r²SCAN+rVV10 run on ZnGaPS in R3m, rhombohedral finished: static dielectric constant = 9.9
r²SCAN+rVV10 run on NaSbSe₂ in R-3m, rhombohedral, (21-34) slab finished: γ_surf = 0.35 J m-2
HSE06 run on AgCuGeSe3 in Cc finished: calculated direct gap Eg^dir = 0.45 eV, calculated band gap in the presence of spin-orbit coupling = 0.40 eV
r2SCAN run on SrCa(CO₃)₂ in Pmc2₁, orthorhombic finished: ρ = 3.34 g/cc, E_compound − E_competing phases = 3 meV per atom, cohesive energy Ec = 6.06 eV per atom
r2SCAN run on fluorite-type strontium fluoride, without spin polarization finished: calculated band gap Eg = 7.60 eV
r²SCAN+rVV10 run on zinc diarsenide (ZnAs₂) in P2₁/c, monoclinic finished: volume per atom = 22.9 Å³ per atom; vs measured: volume = 23.29 Å³/atom (diffraction)
r2SCAN run on Rh₁₆W₇SeO₄₈ in Fmmm, orthorhombic finished: net magnetic moment μ = 0.00 Bohr magnetons per atom
r²SCAN+rVV10 run on MgSb₄Se₇ in P-3m1, trigonal finished: ρ = 5.63 g/cc, E_compound − E_competing phases = 24 meV per atom, cohesive energy Ec = 3.12 eV per atom
r²SCAN+rVV10 run on Zn₃TeS₂ in Cc, monoclinic, (3 3 -1) slab finished: γ_surf = 0.56 J m-2
r2SCAN run on Pb2ZrTiO6 in P4mm, interstitial Se finished: Eb of one added Se atom = -3.62 eV, effective volume of one added selenium atom = 22.0 Å3, Δμ_tot of the cell upon incorporation of a single Se atom = 0.00 Bohr magnetons
r²SCAN+U run on ZnNiAs₂O₇ in P2₁/c, monoclinic finished: bulk modulus B = 115 GPa
r²SCAN+rVV10 run on MAX-phase V₂GaN finished: ρ = 6.68 g/cc, E_compound − E_competing phases = 8 meV per atom, cohesive energy Ec = 5.33 eV per atom, density of states at the Fermi energy = 0.69 per eV per atom